{"compound": "α-GeTe", "method": "HSE03", "calculated bandgap energy [eV]": 0.53, "expt.": "band gap 0.6 eV (distorted rock salt)"}
{"compound": "AlNiMo3Nb3", "space_group": "Pmm2", "method": "PET-OMat-S (machine-learned potential)", "E_f [eV atom⁻¹]": -0.11}
{"compound": "paraelectric NbLiO3", "method": "LDA", "remark": "doubtful: it includes the strain energy of another functional's geometry", "E_f [eV atom⁻¹]": -2.90, "expt.": "NbLiO3 (hexagonal, R3c): formation enthalpy -1365.2 kJ/mol, or -2.8299 eV/atom (298 K)"}
{"compound": "HfTaFe4", "space_group": "P63mc", "system": "+1.5% biaxial strain in the (0001) plane", "method": "PET-OMat-S (machine-learned potential)", "mean atomic volume [Å³ per atom]": 13.8}
{"compound": "HfTi2CrN4", "space_group": "Pmmm", "system": "-1% biaxial strain in the (001) plane", "method": "PBE", "net magnetization [μB/atom]": 0.22}
{"compound": "CoMnB", "space_group": "Pnma", "method": "PET-OMat-S (machine-learned potential)", "remark": "not the ground state", "Hill-averaged shear modulus G_H [GPa]": 153.6, "aggregate Young's modulus Y (VRH) [GPa]": 370.6, "ν_H": 0.206, "longitudinal sound speed in the polycrystalline material [km s⁻¹]": 7.390, "speed of sound (shear waves, polycrystal) [km s⁻¹]": 4.497, "θ_D from elastic constants [K]": 708.8}
{"compound": "TaTiSiGe", "space_group": "Pmmm", "method": "PBE", "maximum first-shell bond length around titanium [Å]": 2.589}
{"compound": "Co5Ge2Si3", "space_group": "P4/mmm", "system": "+1% biaxial strain in the (001) plane, other dimensions held", "method": "PBE", "net magnetization [μB/atom]": 0.31}
{"compound": "FeNi3", "space_group": "Pmmn", "method": "PBE", "mean atomic volume [Å³ per atom]": 11.1, "expt.": "FeNi3 (Pm-3m): volume 11.14 Å³/atom (diffraction)"}
{"compound": "PtRuPd2Si8", "space_group": "Pmm2", "method": "revPBE", "calculated bandgap energy [eV]": 0.00}
{"compound": "3C-SiC", "space_group": "F-43m", "system": "+1.5% biaxial strain in the (111) plane", "method": "GW (G0W0 from PBE)", "calculated smallest direct gap [eV]": 5.435, "expt.": "unstrained SiC (3C, F-43m): smallest direct gap 5.8 eV (X5v-X1c critical point transition, assigned with band calculation, reflectivity)"}
{"compound": "cubic spinel In2ZnO4", "method": "HSE06@PBE", "calculated smallest direct gap [eV]": 2.649}
{"compound": "CdPbS2", "space_group": "P3m1", "method": "HSE06", "calculated smallest direct gap [eV]": 2.647}
{"compound": "In2ZnS2Se2", "space_group": "Cmm2", "method": "SevenNet-0+D3(BJ) (machine-learned potential)", "Hill-averaged shear modulus G_H [GPa]": 16.79, "aggregate Young's modulus Y (VRH) [GPa]": 43.97, "ν_H": 0.309, "longitudinal sound speed in the polycrystalline material [km s⁻¹]": 3.544, "speed of sound (shear waves, polycrystal) [km s⁻¹]": 1.862, "θ_D from elastic constants [K]": 211.1}
{"compound": "TiSiC2", "space_group": "P6_3mc", "method": "PBEsol", "lowest optical phonon frequency at Γ (imaginary shown as negative) [cm^-1]": 103.1}
{"compound": "MoHfN2", "space_group": "P-6m2", "method": "MACE-MPA-0 (machine-learned potential)", "bulk modulus B [GPa]": 280}
{"compound": "Zn2SSe", "space_group": "P3m1", "system": "+1.5% uniaxial strain along [11-20]", "method": "PBEsol", "mean atomic volume [Å³ per atom]": 20.9}
{"compound": "SnNbTe4", "space_group": "P3m1", "system": "+1.5% biaxial strain in the (0001) plane", "method": "revPBE", "DOS near E_F (about ±0.2 eV) [states/eV per atom]": 0.824}
{"compound": "RbCdBr3", "space_group": "Pm-3m", "method": "PBEsol", "ν_H": 0.314, "longitudinal sound speed in the polycrystalline material [km s⁻¹]": 3.220, "speed of sound (shear waves, polycrystal) [km s⁻¹]": 1.676, "θ_D from elastic constants [K]": 175.2}
{"compound": "MnMoTi2", "space_group": "P2/m", "method": "PBE", "mean atomic volume [Å³ per atom]": 14.6}
{"compound": "Sn2ZrSr3O9", "space_group": "P-3m1", "method": "AM05", "harmonic mean of the directional hole effective masses [m_e]": 1.151}
{"compound": "Au2Sr3", "space_group": "R-3", "method": "PET-OMat-S (machine-learned potential)", "mean atomic volume [Å³ per atom]": 33.9, "expt.": "volume 32.59 Å³/atom (diffraction)"}
{"compound": "ZrTi3Te4P2", "system": "sheet, +4.5% biaxial strain in its plane", "method": "PBEsol", "DOS near E_F (about ±0.2 eV) [states/eV per atom]": 0.393, "energy relative to the unstrained structure [meV per atom]": 39.61, "mean normal membrane stress (tension positive) [N/m]": 5.820}
{"compound": "HfNbV2O8", "space_group": "P2/m", "method": "revPBE", "calculated bandgap energy [eV]": 0.00}